Simulation summary

rock salt AgBr [Fm-3m], on the r2SCAN structure; r²SCAN with independent particles and G0W0's gap, where absorption reaches 1 per μm (remark: by direct transitions alone, 1.51 eV above the indirect gap); computed optical gap: 4.12 eV; vs expt.: band gap 2.5 eV (powder, UV-vis diffuse reflectance)
CaAgBi [P63mc]; GW (G0W0@HSE06); computed Eg^dir: 0.18 eV
chalcopyrite CdSnAs2 [I-42d], Sn 3d5/2 level; HSE06 hybrid DFT; binding energy below the Fermi energy: 482.87 eV
cubic Ni2Sc2O7 [Fd-3m]; HSE06+SOC; ni(900 K): 1.8e+15 cm^-3
orthorhombic KVO2(SO4) [P212121], at 300 K; r2SCAN meta-GGA; median speed of heat-carrying phonons along the highest-κ direction: 2.5 km/s
I4/mmm Bi2O2Se(101) on I4/mmm Ba2PbO4(001); r²SCAN+rVV10 with HSE06 band edges; conduction-band edge of the film above that of the substrate: -0.07 eV
3C-SiC [F-43m], B interstitial, in the growth that favours it most; r²SCAN with HSE06 band edges (remark: further charges may be stable); energy of formation for net charge +3 with the electron chemical potential at the VBM: 1.16 eV; energy of formation for net charge +2 with the electron chemical potential at the VBM: 2.55 eV; energy of formation for net charge +1 with the electron chemical potential at the VBM: 4.25 eV; energy of formation for net charge 0 with the electron chemical potential at the VBM: 6.44 eV
triclinic Sm2Zn(SO4)2(TeO3)2 [P-1], at 300 K; r2SCAN meta-GGA; κ_lat (a axis): 2.6 W m⁻¹ K⁻¹; κL,b: 1.9 W m⁻¹ K⁻¹; κ_lat (c axis): 1.9 W m⁻¹ K⁻¹
monoclinic La3PtAg [C2/m]; r2SCAN meta-GGA; EFG tensor eigenvalue Vzz for Pt: -25.0 ×10²¹ V/m²; quadrupole asymmetry parameter for platinum: 0.48
tetragonal Li5TlO4 [P42/nmc], O self-interstitial, in the growth that favours it most; r²SCAN with HSE06 band edges; energy of formation for net charge +1 with the electron chemical potential at the VBM: 0.78 eV
MgPtTaO6 [P42nm]; r2SCAN meta-GGA; elastic modulus c44: 55.7 GPa
SrO2 [Immm]; r²SCAN shifted to the HSE06 gap; photon energy at which the direct absorption coefficient reaches 10 μm⁻¹: 8.72 eV